At the GGA-PBEsol level, Ca4AsSeSCl in I-4m2 (remark: doubtful) shows an effective mass of electrons of 0.39 mₑ.

According to DD-PBE0, orthorhombic CaMgC<sub>3</sub> in Pmn2<sub>1</sub> has a theoretical band gap E<sub>g</sub> of 2.18 eV.

At the PET-OMAD-S (machine-learned potential) level, orthorhombic MgSnPbTe<sub>3</sub> in Imm2 shows a compression modulus of 41 GPa.

According to r2SCAN meta-GGA, monoclinic Zr<sub>2</sub>W in C2/m (using the Ti<sub>2</sub>W cell parameters) has a frequency of the lowest Γ-point optical mode (negative values denote imaginary frequencies) of 89.37 cm-1.

At the PET-OMAD-S (machine-learned potential) level, trigonal CdZnTe<sub>2</sub> in P3m1 shows a directionally averaged lattice thermal conductivity κ<sub>L</sub> at 300 K of 3.510 W/m·K, a basal-plane (⊥ c) lattice thermal conductivity at T = 300 K of 3.635 W/m·K, a phonon thermal conductivity along the c-axis at 300 K of 3.259 W/m·K and a Tr(κ<sub>L</sub>)/3 at 300 K with zero isotopic mass variance of 3.582 W/m·K. Experimentally, Cd0.5Zn0.5Te (alloy, F-43m) has a thermal conductivity of 2.473 W/(m K) (295 K, photopyroelectric diffusivity and effusivity).

According to PET-OMAD-S (machine-learned potential), rhombohedral Sn<sub>2</sub>GeSi<sub>7</sub> in R3m has an enthalpy of formation of 0.11 eV atom⁻¹.

At the r2SCAN meta-GGA level, monoclinic PbCdSn<sub>2</sub>Se<sub>4</sub> in P2/m ((001)-plane biaxial strain: -0.8%) shows a strain energy of 0.828 meV per atom and a mean in-plane stress σ<sub>∥</sub> (positive = tensile) of -0.622 GPa.

According to PET-OMat-S (machine-learned potential), Nb5Cr in Cmmm (at 5 GPa) (remark: without LO-TO splitting) has a top zone-centre optical mode of 255 cm-1.